First-principles data

- antifluorite magnesium methanide, niobium dopant on a magnesium site (Nb_Mg), 1/32 substitution: r2SCAN+D3(BJ) (remark: doubtful: the moment doesn't fit the electron count, so bands are partly filled on this k-mesh) theoretical largest energy gap near the Fermi level 0.958 eV, theoretical E_LUMO − E_HOMO 0.000 eV
- wurtzite indium monoarsenide (P6_3mc), aluminum dopant on an indium site (Al_In), 25% Al substitution: CAM-B3LYP theoretical largest energy gap near the Fermi level 3.130 eV, theoretical E_LUMO − E_HOMO 3.130 eV [expt.: InAs (wurtzite, P63mc): band gap = 0.48 eV (nanostructure, 10 K, polarized photocurrent spectroscopy)]
- Cs2PSe5 (P-1), neutral Cs vacancy (8-fold site), 32-atom cell: AM05 theoretical largest energy gap near the Fermi level 1.591 eV, theoretical E_LUMO − E_HOMO 0.000 eV
- bismuth orthovanadate (BiVO4) (Pnna): r²SCAN theoretical largest energy gap near the Fermi level 2.480 eV, theoretical E_LUMO − E_HOMO 2.480 eV
- beta-cristobalite silicon(IV) oxide (I-42d), selenium dopant on an oxygen site (Se_O), 1/16 substitution: r²SCAN theoretical largest energy gap near the Fermi level 4.776 eV, theoretical E_LUMO − E_HOMO 4.776 eV [expt.: undoped SiO2 (α-quartz, P3121): band gap = 8.9 eV]
- Rb2ZnPo2 (Ibam): HSE theoretical largest energy gap near the Fermi level 1.931 eV, theoretical E_LUMO − E_HOMO 1.931 eV
- USb2O6 (C2/m), neutral O vacancy (next to 1 Sb), 36-atom cell: DD-r2SCANH (remark: doubtful) theoretical largest energy gap near the Fermi level 1.631 eV
- ScZn3GaO6 (R3m), neutral vacant zinc site (Vac_Zn) (site 3 of 3), 33 atoms per supercell: DD-RSH-CAM (remark: doubtful) theoretical largest energy gap near the Fermi level 2.305 eV
- CsGaSe2 (C2/c), indium dopant on a gallium site (In_Ga), 1/8 substitution: HISS+SOC theoretical largest energy gap near the Fermi level 3.817 eV, theoretical E_LUMO − E_HOMO 3.817 eV
- RbNaTeBr6 (P312): HSE theoretical largest energy gap near the Fermi level 3.357 eV, theoretical E_LUMO − E_HOMO 3.357 eV
- magnesium carbodiimide (MgCN2) (R-3m), calcium dopant on a magnesium site (Ca_Mg), 1/16 substitution: LC-ωPBE theoretical largest energy gap near the Fermi level 10.50 eV, theoretical E_LUMO − E_HOMO 10.50 eV
- InGaAlP3 (Cc), neutral vacant aluminum site (Vac_Al), 36 atoms per supercell: r2SCAN+D4 theoretical largest energy gap near the Fermi level 0.840 eV, theoretical E_LUMO − E_HOMO 0.019 eV
- silver metaantimonate (AgSbO3) (C2/m), neutral silver-on-antimony antisite (Ag_Sb), 30 atoms per supercell: r²SCAN theoretical largest energy gap near the Fermi level 0.482 eV, theoretical E_LUMO − E_HOMO 0.482 eV [expt.: undoped AgSbO3 (phase not stated): band gap = 2.4 eV]
- ZnGePAs (I2_12_12_1), silicon dopant on a germanium site (Si_Ge), 1/8 substitution: HSE theoretical largest energy gap near the Fermi level 1.691 eV, theoretical E_LUMO − E_HOMO 1.691 eV
- Mg3Nb6O11 (P-3m1), Sr substituting for Mg (4-fold site), 1 in 6: HSE theoretical largest energy gap near the Fermi level 1.184 eV, theoretical E_LUMO − E_HOMO 1.184 eV
- Rb3MnH5 (I4/mcm), chromium dopant on a manganese site (Cr_Mn), 1/4 substitution: r²SCAN (remark: not the ground state; doubtful: the run may have ended in a false, metastable or unconverged electronic or spin state) theoretical largest energy gap near the Fermi level 1.362 eV, theoretical E_LUMO − E_HOMO 0.000 eV